First-principles data

TlPb2Cl7 [P21/m] by r2SCAN+rVV10 => calculated energy band gap 2.32 eV
AsOCl [P4/nmm, #129] by HSE06 => calculated direct gap Eg^dir 3.21 eV
sodium lanthanum beryllium nitride (NaLaBe4N4) [P4/mcc, #124] by r2SCAN => ΔEf -1.15 eV per atom
Al2O3: α-Al2O3 with 1 C, 2 O and 2 H added, and 1 Al removed, in charge state −1, structure 578d73 by our DFT code (PBEsol) => net change in energy since the start -2.52 eV
barium aluminum antimonide (BaAlSb) [Cmcm, #63] by the learned potential PET-MAD, at its own relaxed structure and not DFT's => average atomic volume calculated with a machine-learning force field (MLFF) 34.24 Å³/atom, E_f (MLIP) -0.764 eV per atom, energy with respect to competing phases using a machine-learning interatomic potential 140 meV/atom
BAs with a BP content of 20% and beryllium doping of 10^19.7 cm⁻³, for a growth temperature of 900 °C and an anion share of 0.2 by HSE (25% exact exchange, 33% in cubic BN) => acceptor transition level relative to the VBM 0.0555 eV
Sr center in Ga32In4N36 by HSE06 configuration-coordinate curves (equal parabolas), with PBE+U band edges corrected to HSE06 => hole-capture barrier energy 0.184 eV
Hf2GeO6 [I41/a, #88] by r2SCAN => hole self-trapping energy 0.63 eV, depth of the in-gap state of the self-trapped hole 1.76 eV
20 µm of 3C-C, doped to 5e15 cm⁻³ by PBEsol => formation energy with respect to the binary compounds 0.0 meV/atom
delafossite CuFeO2 [R-3m, #166] by r2SCAN+U => cell volume per atom 11.4 Å³/atom; vs experiment: volume 11.41 Å³/atom (diffraction)
hBN with C on B(0,0) B(1,0) B(1,1) N(0,0) N(1,0) N(2,1) at (0, +1.4)% strain by r2SCAN Berry phase and orbital centroids => dipole moment change on excitation 15.6 D
SnSe:Na ([Na] = 10^19.92 cm⁻³, growth temperature 700 °C, anion share 1) by VASP (PBEsol with hybrid band edges) (remark: in holes, at the solubility limit) => log10 of the doping limit in cm⁻³ 20.44
hydrogen dissolved in Rh alloyed with 25 ppm Ir at 150 °C under −1 GPa by our DFT code (LDA) (remark: positive pressure is hydrostatic tension) => energy barrier to migration 0.565 eV, binding energy of the trap -0.00807 eV, log10(D_app [m²/s]) -13.05, log10(KS,app [mol/(m³ Pa^½)]) -0.0476
potassium zinc antimonide (KZnSb) [P-6m2, #187] by r2SCAN+rVV10 => net spin moment 0.00 μB/atom
Cd5O2(OH)6 [R-3m, #166] by r2SCAN+rVV10 => cell volume per atom 11.5 Å³/atom
marcasite FeS2, (101) facet by r2SCAN+rVV10 => IE (semilocal DFT) 5.18 eV, electron affinity at the semilocal level 3.83 eV